Computed values

Calculations on sodium niobium oxide (Na7NbO6) (space group R3, no. 146) with evGW0@r2SCAN yield a calculated smallest direct gap of 5.083 eV.
With SOGGA, we obtain for cesium zinc bismuth bromide (CsZnBiBr6) (space group P312, no. 149) a calculated smallest direct gap of 3.487 eV.
Calculations on ordered Al2Se1.5S1.5 (space group Cm, no. 8) (uniaxially strained by -0.5% along [001]) with evGW0@PBEsol yield a calculated smallest direct gap of 2.642 eV.
In experiments on unstrained CdO (Fm-3m), the smallest direct gap is 2.28 eV (100 K, thermoreflectance). Calculations on wurtzite CdO (+1.5% (10-10) biaxial strain) with HISS yield a calculated smallest direct gap of 1.847 eV, an energy relative to the unstrained cell of 2.331 meV/atom and a mean in-plane stress, positive in tension of 1.565 GPa.
Calculations on BeZn2SSe2 (space group Imm2, no. 44) with PBE0 yield a calculated smallest direct gap of 3.867 eV.
Calculations on KRbI2O6 (space group Pm, no. 6) with DFT-HSE06 yield a calculated smallest direct gap of 3.963 eV.
In experiments on unstrained GaAs (zincblende, F-43m), the band gap is 1.4 eV. Calculations on WZ GaAs (-3% (11-20) biaxial strain) with DFT-HSE06 yield a calculated smallest direct gap of 1.081 eV, an energy relative to the unstrained cell of 21.20 meV/atom and a mean in-plane stress, positive in tension of -5.025 GPa.
Experiment gives unstrained ZnSnP2 (I-42d) a band gap of 1.66 eV. Calculations on ZnSnP2 (space group P-4m2) (-0.8% biaxial strain in the (001) plane) with LDA (VWN) yield a calculated smallest direct gap of 0.437 eV.
With DD-r2SCANH, we obtain for magnesium lead selenide (Mg2PbSe4) (space group I-42m, no. 121) a calculated smallest direct gap of 1.920 eV.
Calculations on Mg2Pb2SnS5 (space group R3m) (at 3 GPa) with r2SCANh yield a calculated smallest direct gap of 1.378 eV.
As measured, Ga2AlN3 (alloy, P63mc) has a band gap of 4.09 eV (film, photoluminescence peak). Calculations on Ga2AlN3 (space group I-4m2) (+0.8% uniaxial strain along [110]) with LC-ωPBE yield a calculated smallest direct gap of 9.251 eV.
With HSE12s, we obtain for InGa5BP7 (space group R3m, no. 160) (lattice fixed to that of InGa5BAs7) a calculated smallest direct gap of 0.610 eV.